Simulation summary

* FeCo3Ni3 (space group P63/m): r2SCAN density 9.05 g/cm³, energy above competing phases 30 meV/atom, cohesive energy 4.74 eV/atom, states at Fermi level 0.58 per eV per atom
* Er2O2Te (space group C2/c): r2SCAN volume 18.8 Å³/atom
* UTiNb2O10 (space group Fddd): DD-r2SCANH with spin-orbit coupling excess of the least direct gap over the band gap by DD-r2SCANH 0.00 eV
* Hf5Rh2In4 (space group Pbam): r2SCAN width of the hyperbolic range of photon energy 0.05 eV, chroma C* 3, lightness L* 79, redness a* 0.00, yellowness b* 3, least plasma energy over polarisations 1.09 eV
* Cr4SnS8 (space group F-43m): r2SCAN share of the positive part of the expansion at 300 K that modes with a negative Grüneisen parameter cancel, by r2SCAN 0.00 %, mean linear thermal expansion at 300 K in the full quasi-harmonic approximation by r2SCAN 9.1 10⁻⁶/K
* CaIrO3 (space group Cmcm): r2SCAN (remark: the magnetic order is undecided) net magnetic moment 0.00 μB/atom; vs measured: saturation moment per atom 0.008 μB (polycrystal, 5 K, SQUID magnetometry)
* RbBiTe2(10-14) slab (space group R-3m): r2SCAN+rVV10 ionization energy 4.69 eV
* CdAl4As4S (space group Imm2): r2SCAN density 3.95 g/cm³, energy above competing phases 5 meV/atom, cohesive energy 3.66 eV/atom
* LiGaGe (space group P63mc), compare: structure: BEEF-vdW against the same structure relaxed again energy in BEEF-vdW above the lower structure in its try's report 23 meV per atom
* ZrTi3 (space group P63/mmc): r2SCAN shear modulus 46 GPa, Young's modulus 120 GPa
* A15 V3Ir (space group Pm-3n), (310) surface: r2SCAN surface energy 3.26 J/m2
* CaSc2Se4 (space group Fd-3m): r2SCAN volume 27.4 Å³/atom
* MgBeGe2P4 (space group I-4): B3LYP calculated band gap 2.24 eV
* Sc3P2Te (space group P63/mmc): r2SCAN density 4.33 g/cm³, energy above competing phases -9 meV/atom, cohesive energy 5.18 eV/atom, states at Fermi level 0.27 per eV per atom
* magnesium tetraboride (space group Pnma): r2SCAN+rVV10 density 2.53 g/cm³, energy above competing phases -3 meV/atom, cohesive energy 5.58 eV/atom; vs measured: density 2.495 g/cm³ (pycnometry)
* Mg3ZnS4 (space group Pmn21), temperature: 900, bands: hse06, carriers: electrons, doping: 19: AMSET without the carriers' screening of phonons (r2SCAN's bands fitted to HSE06's, with spin-orbit coupling) Seebeck coefficient with 10¹⁹ electrons per cm³ at 900 K by AMSET -265 μV/K, peak power factor with electrons at 900 K by AMSET 3.4 μW/(cm K²), peak power factor with electrons at 900 K by AMSET along the best axis 3.6 μW/(cm K²), ratio of the best axis's peak power factor with electrons at 900 K by AMSET to the worst axis's at that doping 1.1, peak figure of merit with electrons at 900 K for an assumed lattice 0.25